Calculations on ScSn2N3 (space group P-3m1) with r2SCAN yield an average volume per atom of 13.2 Å³/atom.

Calculations on HfSnO4 (space group Cmmm, No. 65) with PBEsol yield an average volume per atom of 12.3 Å³/atom.

With PBEsol, we obtain for CoPO (space group P213) a static dielectric constant ε0 of 22.4.

Calculations on TaRuFeAl (space group F-43m, No. 216) with HSE06 yield a theoretical band gap of 1.17 eV.

With MACE-MPA-0 (machine-learned potential), we obtain for Mn2Co3Pt4Ni3 (space group P2/m, No. 10) an incompressibility of 197 GPa.

With MACE-MPA-0+D3(BJ) (machine-learned potential), we obtain for LiSbO2 (space group P4/nmm) an E_f of -1.70 eV per atom.

With WC, we obtain for tetragonal SrCuO2 (-2.4% biaxial strain in the (100) plane) a density of states within about 0.2 eV of the Fermi energy of 0.181 states/eV per atom and a Fermi velocity averaged over the Fermi surface of 6.654 10⁵ m/s.

Calculations on CsRb2ReO4 (space group I-42m, No. 121) with HSE06 yield an average volume per atom of 22.3 Å³/atom.

With MACE-MPA-0 (machine-learned potential), we obtain for CdP2 (space group Pna21) (at 3 GPa) an average volume per atom of 22.6 Å³/atom. Experimentally, CdP2 (Pna21) at ambient pressure has a volume of 23.07 Å³/atom (diffraction).

With r2SCAN, we obtain for BeTiIrAl (space group F-43m, No. 216) a hole conductivity effective mass (directional harmonic mean) of 0.577 m_e, a Hill shear modulus of 78.88 GPa, a polycrystalline Young's modulus (Hill) of 208.0 GPa, an elastic modulus C11 of 235.5 GPa and an elastic modulus C12 of 169.3 GPa.

With r2SCAN, we obtain for RbCoO6I (space group P312, No. 149) a magnetic moment per atom of 0.11 μB per atom.

Calculations on CaBi2O6 (space group P-31m, No. 162) (-1% biaxial strain in the (10-10) plane) with PBEsol (remark: doubtful) yield a hole conductivity effective mass (directional harmonic mean) of 3.459 m_e.

Calculations on RuCoNiSi6 (space group Imm2, No. 44) (at 6 GPa) with PBEsol yield an average volume per atom of 13.0 Å³/atom.

With PBEsol, we obtain for CoCu4In (space group F-43m, No. 216) (+1.6% biaxial strain in the (001) plane, other dimensions held) a magnetic moment per atom of 0.19 μB per atom.

Calculations on MgMnCoPt (space group F-43m, No. 216) with PBEsol yield an average volume per atom of 13.3 Å³/atom.

Calculations on SnMo3SSe7 (space group P3m1, No. 156) with GFN1-xTB (tight binding) (remark: doubtful: it relaxed to a cell whose proportions differ from the given one's by over 8%) yield an average volume per atom of 19.6 Å³/atom.